InGa2Al3As6 (P3m1), +0.8% uniaxial strain along [11-20]; r²SCAN; electron effective mass 0.16 m_e
CsCaP (P4/nmm); GGA-PBEsol; cell volume per atom 34 A^3/atom
NaClF6 (R-3m); SevenNet-0 (machine-learned potential); cell volume per atom 15 A^3/atom
Co3CuAl4 (P2/m), +3.6% uniaxial strain along [001]; GGA-PBEsol; D(E) averaged from about 0.2 eV below to about 0.2 eV above E_F 0.560 states/eV per atom; strain energy 11.02 meV/atom; uniaxial stress σ (positive in tension) 8.287 GPa
Rb3K2CuAsP (R-3m), R-3m order with 100% unlike pairs; PET-MAD-S 1.6 (machine-learned potential); transverse wave speed c_T in a polycrystalline solid 1.702 km/s; Θ_D (elastic) 178.9 K
ordered BaMo0.5W0.5O3 (Fm-3m); BLYP; D(E) averaged from about 0.2 eV below to about 0.2 eV above E_F 0.332 states/eV per atom; spin polarization around the Fermi energy 11.21 %; highest spin moment of any atom 1.244 Bohr magnetons
Ga2BP2As (I-4m2); GGA-PBEsol; K_0 98 GPa
pyrite-type PbO2 (Pa-3); revM06; cell volume per atom 12 A^3/atom; vs expt.: PbO2 (P42/mnm): volume = 13.88 Å³/atom (diffraction)
Co2Mg3 (P-3m1), on the lattice of Co2In3; GGA-PBEsol; elastic stiffness constant C44 12.88 GPa; highest spin moment of any atom 1.130 Bohr magnetons
CsNaMgPb (Ama2), +0.75% uniaxial strain along [001]; GGA-PBEsol; strain energy 0.124 meV/atom; uniaxial stress σ (positive in tension) 0.158 GPa
Heusler TiFe2Ga, -1.5% biaxial strain in the (001) plane; GGA-PBEsol; mean Fermi velocity ⟨v_F⟩ 1.997 10⁵ m/s; spin polarization around the Fermi energy -78.52 %; highest spin moment of any atom 0.572 Bohr magnetons; strain energy 5.922 meV/atom; average in-plane stress (σ_xx + σ_yy)/2 (tensile > 0) -5.105 GPa
NiAs-type AlAs, +2% biaxial strain in the (0001) plane; r²SCAN; lattice constant a 3.836 Å; unit-cell edge length c 5.843 Å; theoretical density 4.545 g/cm³; avg. NN distance r_NN 2.653 Å; shortest bond length from As to its first coordination sphere 2.653 Å; longest As bond length in the first coordination shell 2.653 Å; vs expt.: unstrained AlAs (zincblende, F-43m): density = 3.7 g/cm³ (298 K)
RhAgCu2 (Pmm2); optB88-vdW; calculated energy band gap 0.0 eV
Bi2O2S (Pnnm), +0.5% biaxial strain in the (100) plane; HSE; lattice constant a 3.889 Å; unit-cell parameter b 11.98 Å; unit-cell edge length c 3.855 Å; theoretical density 8.910 g/cm³; avg. NN distance r_NN 2.360 Å; shortest bond length from O to its first coordination sphere 2.201 Å; vs expt.: Bi2O2S (Pnnm): a = 3.874 Å (X-ray diffraction, on the paper's own axes)
Li2Ge2S3 (C2/m); r²SCAN; optical absorption threshold at 10 per micron 1.960 eV; spectral reflectance at 589 nm 36.99 %; refractive index at 589 nm 3.933; imaginary part of the refractive index at 589 nm 0.797; refractive index at 193 nm 1.666; imaginary part of the refractive index at 193 nm 1.663
SnGeAs2 (I-42d); r²SCAN (remark: doubtful: it relaxed to a cell whose proportions differ from the given one's by over 8%); cell volume per atom 26 A^3/atom
LaIrPb2 (Cmcm); rev-vdW-DF2; cell volume per atom 28 A^3/atom
BiFe2AlO6 (P4/mmm); PBEsol+DMFT; largest long-lived d-shell local moment in the paramagnetic state 3.965 Bohr magnetons; largest instantaneous d-shell magnetic moment 4.103 Bohr magnetons
Fe5Co6Ga (Cmmm); r²SCAN; lowest zone-center optical phonon frequency (negative if imaginary) 138.3 cm-1
ScWMo4 (C2/m), +1% uniaxial strain along [001]; r²SCAN; D(E) averaged from about 0.2 eV below to about 0.2 eV above E_F 0.649 states/eV per atom; strain energy 1.517 meV/atom; uniaxial stress σ (positive in tension) 3.019 GPa
NiPt2Al4 (C2/m); SevenNet-0 (machine-learned potential); ΔE_f -0.7 eV/atom
CaScTl6 (P4/mmm); r²SCAN; ΔE_f -0.2 eV/atom
ordered K2Au2Sn0.5Ge0.5 (C2); HSE; D(E) averaged from about 0.2 eV below to about 0.2 eV above E_F 0.185 states/eV per atom
Ni6NAsBi2 (Fm-3m); MACE-MPA-0 (machine-learned potential); lowest zone-center optical phonon frequency (negative if imaginary) 24.20 cm-1